DFT results

- Cd12Ge17B8O58 in P-4: HSE06 volume per atom 11 Å³/atom [experimental value: volume = 11.02 Å³/atom (293 K, diffraction)]
- NbFeSb in F-43m: vdW-DF2 shear modulus (isotropic average) 63.5 GPa, E$_{iso}$ 165 GPa, Poisson coefficient ν in the isotropic approximation 0.294, single-crystal elastic constant C11 248 GPa, single-crystal elastic constant C12 76.2 GPa, single-crystal elastic constant C13 76.2 GPa
- cotunnite-type calcium hydride: AM05 lattice parameter along the a axis 5.830 angstrom, b lattice parameter 3.543 angstrom, unit-cell edge length c 6.701 angstrom [experimental value: a = 5.945, b = 3.592, c = 6.805 Å (powder X-ray diffraction, on the paper's own axes)]
- orthorhombic barium iodide: SCAN formation energy per atom -2.0 eV/atom [experimental value: formation enthalpy = -602 kJ/mol (298 K)]
- Heusler Ru$_2$MnSi in Fm$\bar{3}$m: vdW-DF-cx lattice parameter along the a axis 5.861 angstrom [experimental value: a = 5.887 Å (powder)]
- hexagonal yttrium disilicide: r²SCANh volume per atom 19 Å³/atom [experimental value: volume = 17.53 Å³/atom (diffraction)]
- orpiment (arsenic trisulfide) in P2$_1$/c, after r2SCAN+rVV10 structural relaxation: diffusion Monte Carlo energy of cohesion 3.05 eV/atom [experimental value: As2S3 (phase not stated): cohesive energy = 3.32 eV per atom (heats of formation)]
- sodium beta-alumina (NaAl$_{11}$O$_{17}$) in P6$_3$/mmc: LAK formation energy per atom -3.2 eV/atom